{"formula": "Pt3TeSe5", "sg": "P3m1, trigonal", "case": "substitutional P on the Se site (site 3 of 5), 1 in 20", "xc": "PBE+D3(BJ)", "cell length a [Å]": 3.815, "lattice parameter c [Å]": 14.48, "average bond length at the dopant site (3 nearest neighbors) [Å]": 2.436, "relative change in volume per atom [%]": -0.833}
{"formula": "ordered Mg0.75Cd0.25O", "sg": "Pm-3m, cubic", "xc": "PBE+D3(BJ)", "V/N [Å³/atom]": 10.8}
{"formula": "Ga2Hg2Se3Te", "sg": "P3m1, trigonal", "case": "substitutional Cd on the Hg site (1-fold site), 25% Cd", "xc": "r2SCAN+D4", "electronic DOS in a window of about ±0.4 eV centered on the Fermi energy [states/eV per atom]": 0.425}
{"formula": "ZnHg2Mg2Te5", "sg": "Cm, monoclinic", "case": "neutral native Mg interstitial, 30-atom cell, from the pure elements", "xc": "PET-OMat-S (machine-learned potential)", "E_f [eV]": -0.39}
{"formula": "Ga4PAs2Sb", "sg": "Cm, monoclinic", "xc": "GGA-PBE", "shortest interatomic distance [Å]": 2.379}
{"formula": "ScCuAsCl", "sg": "R3m, rhombohedral", "case": "two-dimensional (2D) nanosheet, 3 layers", "xc": "optB88-vdW", "computed band gap [eV]": 0.00}
{"formula": "lanthanum zirconate pyrochlore", "case": "substitutional Cl on the O site (next to 4 La), 1 in 28", "xc": "GGA-PBE", "cell length a [Å]": 11.01, "average bond length at the dopant site (4 nearest neighbors) [Å]": 2.696, "relative change in volume per atom [%]": 4.144}
{"formula": "Sn2Zr2SeS7", "case": "two-dimensional (2D) nanosheet", "xc": "GGA-PBEsol", "electron affinity [eV]": 6.22}
{"formula": "MoSi2-type AlAu2", "sg": "I4/mmm, tetragonal", "xc": "EAM (force field)", "V/N [Å³/atom]": 17.4}
{"formula": "Ti4SnGeO12", "sg": "C222", "xc": "AM05", "formation energy from the elements [eV atom⁻¹]": -2.50}
{"formula": "CuPt", "sg": "P3m1, trigonal", "case": "substitutional Co on the Cu site (site 2 of 3), 8.33% Co", "xc": "GGA-PBE", "electronic DOS in a window of about ±0.4 eV centered on the Fermi energy [states/eV per atom]": 0.696, "spin polarization near EF [%]": -21.28, "net spin magnetisation per cell [Bohr magnetons]": 2.061, "maximum local spin moment [Bohr magnetons]": 1.691}
{"formula": "ZnCuS2", "sg": "P3m1, trigonal", "case": "neutral Li interstitial, under +2% of biaxial strain in the (0001) plane, 36-atom cell", "xc": "r²SCAN", "electronic DOS in a window of about ±0.4 eV centered on the Fermi energy [states/eV per atom]": 0.445}
{"formula": "ordered PtSi0.25Ge0.75", "sg": "Pm, monoclinic", "xc": "GGA-PBEsol", "mass density [g cm⁻³]": 13.43, "mean nearest-neighbor separation [Å]": 2.466, "cell length a [Å]": 5.713, "b [Å]": 3.669, "lattice parameter c [Å]": 6.054, "conventional unit-cell parameter β [deg]": 90.18}
{"formula": "W3NbSe8", "sg": "Pmm2, orthorhombic", "case": "neutral Se on the W site (site 1 of 3), 24-atom cell, from the pure elements", "xc": "r2SCAN+rVV10", "remark": "doubtful: it includes the strain energy of another functional's geometry", "E_f [eV]": 4.91}
{"formula": "Al5GaP6", "sg": "Pmm2, orthorhombic", "xc": "GGA-PBE", "ω_max(Γ) of the simulation cell [cm⁻¹]": 446.6}
{"formula": "indium bismuthide", "sg": "P4/nmm, tetragonal", "case": "substitutional Zn on the In site, 1 in 16", "xc": "rev-vdW-DF2", "electronic DOS in a window of about ±0.4 eV centered on the Fermi energy [states/eV per atom]": 0.401}
{"formula": "ordered GaSe0.5S0.5", "sg": "Pmn21, orthorhombic", "case": "(100) slab, 9.3 Å film", "xc": "r²SCAN", "electron affinity [eV]": 4.04}
{"formula": "PtNiAl2", "sg": "Pmmm", "case": "(110) surface, 4.2 Å film", "xc": "MACE-MPA-0 (machine-learned potential)", "surface formation energy [J m⁻²]": 1.33}
{"formula": "AlBSb2", "sg": "R3m, rhombohedral", "case": "neutral Al vacancy, 28-atom cell", "xc": "r²SCAN", "mean outward relaxation of the nearest neighbours around the defect [Å]": -0.315, "greatest distance moved by any host atom [Å]": 0.409}
{"formula": "ordered Sn0.5Ge0.25Si0.25", "sg": "R3m, rhombohedral", "case": "neutral Sn on the Si site, 28-atom cell", "xc": "GGA-PBE", "computed HOMO-LUMO gap [eV]": 0.000}
{"formula": "Ga2Nb3", "sg": "P4/mbm, tetragonal", "case": "(100) slab, 6.9 Å film", "xc": "GGA-PBE", "electron work function [eV]": 4.17}
{"formula": "IrSbS", "sg": "Pmn21, orthorhombic", "case": "(100) slab, 5.8 Å film", "xc": "PET-MAD-S 1.6 (machine-learned potential)", "surface formation energy [J m⁻²]": 1.56}
{"formula": "ZnAg4MgLi2", "sg": "R-3m, rhombohedral", "case": "(10-10) slab, 6.6 Å film", "xc": "r²SCAN", "electron work function [eV]": 3.60}
{"formula": "MoAlB MAB phase", "sg": "Cmcm", "case": "Ga substituting for Al, 1 in 10", "xc": "GGA-PBE", "electronic DOS in a window of about ±0.4 eV centered on the Fermi energy [states/eV per atom]": 0.223}
{"formula": "titanium disilicide", "case": "(001) thin film, about 8 Å thick, with Zr for the outermost Ti", "xc": "GGA-PBEsol", "mean nearest-neighbor separation [Å]": 2.549, "thickness between the outermost atoms [Å]": 6.854, "nearest-neighbor distance between a substituted site and the rest of the film [Å]": 2.722}
{"formula": "ZrTi2CN2", "sg": "P3m1, trigonal", "case": "(11-20) slab, 9.3 Å film", "xc": "GGA-PBEsol", "mean nearest-neighbor separation [Å]": 2.074, "film thickness measured between the outermost atomic centers [Å]": 7.849, "shortest interatomic distance [Å]": 1.975}
{"formula": "LiB2C4", "sg": "Amm2, orthorhombic", "xc": "PET-OMAD-S (machine-learned potential)", "formation energy from the elements [eV atom⁻¹]": -0.04}
{"formula": "Nb3Ga3N8", "sg": "Pm, monoclinic", "case": "substitutional Ge on the Ga site (site 2 of 3), 1 in 6", "xc": "GGA-PBE", "energy of substitution [eV]": 0.95}
{"formula": "SnSi11", "sg": "Cm, monoclinic", "case": "substitutional As on the Si site (site 3 of 11), 1 in 33", "xc": "GGA-PBE", "computed largest spacing between adjacent energy levels near the Fermi level [eV]": 0.397, "computed HOMO-LUMO gap [eV]": 0.000}
{"formula": "MnP", "sg": "Pnma", "xc": "r²SCAN", "electronic DOS in a window of about ±0.2 eV centered on the Fermi energy [states/eV per atom]": 0.443, "spin polarization near EF [%]": -49.43, "maximum local spin moment [Bohr magnetons]": 1.723, "experiment": "ordered moment 1.29 μB (for Mn, roughly, in the ferromagnetic phase)"}
{"formula": "BiSb7Te12", "sg": "R3m, rhombohedral", "case": "two-dimensional (2D) nanosheet, 2 layers", "xc": "HSE03", "electron affinity [eV]": 4.20}
{"formula": "Pd2SrGe2", "sg": "I4/mmm, tetragonal", "case": "(100) slab, 8.7 Å film", "xc": "GGA-PBEsol", "electronic DOS in a window of about ±0.2 eV centered on the Fermi energy [states/eV per atom]": 0.581}